First-principles data

crystal, symmetry, system, functional, volume per atom [Å³ per atom], measured
Mg2Rh, #164, -, PBEsol, 16, -
AsSeCl, #156, -, PET-MAD-S 1.6+D3(BJ) (machine-learned potential), 24, -
graphite (C), #194, -, vdW-DF3-opt1, 9, volume 8.82 Å³/atom (diffraction)
Cd2Sn2As2BiSb, #5, P = 0.5 GPa, r2SCAN, 32, -
beta-cristobalite SiO2, #122, -, PET-MAD-S 1.6 (machine-learned potential), 15, SiO2 (P3121): volume 12.58 Å³/atom (diffraction)
γ-MoC, #187, +3% biaxial strain parallel to (10-10), HSE06, 11, -
Cd2AsI, I-42d, at 2 GPa, PBEsol, 31, -
GeS, P3m1, -, rev-vdW-DF2, 23, GeS (Pnma): volume 20.48 Å³/atom (diffraction)